Calculations on a freestanding sheet of WRe2S3Se3 (biaxial in-plane strain ε = -1%) with GGA-PBE (remark: doubtful) yield an E_vac − E_VBM of 4.43 eV.
When unstrained BaMnSb2 (I4/mmm) is measured, the volume is 31.22 Å³/atom (diffraction). Calculations on BaMnSb2 (I4/mmm) (-1.2% biaxial strain in the (001) plane) with MACE-MPA-0 (machine-learned potential) (remark: not the ground state) yield an average volume per atom of 30.4 Å³/atom.
Calculations on monoclinic Rb4PdPtC4 (C2/m) (under +3% shear between [010] and [100]) with GGA-PBEsol (remark: doubtful) yield an electron effective mass m* of 0.35 m_e.
With GGA-PBE, we obtain for monoclinic Al3B5N8 (C2) an electron effective mass m* of 1.07 m_e.
With PBE0@PBE, we obtain for monoclinic Si3CO8 (C2) (under biaxial strain of +1.5% in the (001) plane, other dimensions fixed) a calculated smallest direct gap of 8.555 eV.
Calculations on trigonal ordered Sc0.5Ga0.5N (P3m1) with LDA yield an electron effective mass m* of 0.22 m_e.
Calculations on orthorhombic Co5Pd3Pb2Ge2 (Pmm2) (under an applied pressure of 4.5 GPa) with GGA-PBE yield an average volume per atom of 14.3 Å³/atom.
Calculations on In2Si2O7 (C2/m) (+0.75% biaxial strain in the (100) plane) with r²SCAN yield a calculated VBM–CBM gap of 3.24 eV.
With r²SCAN+D3(BJ), we obtain for trigonal ordered Ga0.75Al0.25Te0.125Se0.875 (P3m1) (under biaxial strain of +1% in the (10-10) plane, other dimensions fixed) a reciprocal of the direction-averaged inverse hole effective mass of 0.281 m_e, a strain energy E_s of 0.939 meV per atom and a mean biaxial stress (tension positive) of 0.706 GPa.
As measured, Cu3Pt (Pm-3m) has a formation enthalpy of -43.2 kJ/mol. Calculations on cubic Cu3Pt (Fm-3m) with r²SCAN yield a formation energy from the elements of -0.11 eV per atom.
With rev-vdW-DF2, we obtain for SbB2N3 (P63/mmc) a mean density of states in a window of roughly ±0.4 eV centred on E_F of 0.425 states/eV per atom.
As measured, GaSb (F-43m) has a highest zone-centre phonon of 226 cm⁻¹ (by Raman scattering, on a bulk sample). Calculations on zinc-blende GaSb (F-43m) with GGA-PBEsol (remark: without LO-TO splitting) yield a top zone-centre optical mode of 220 1/cm.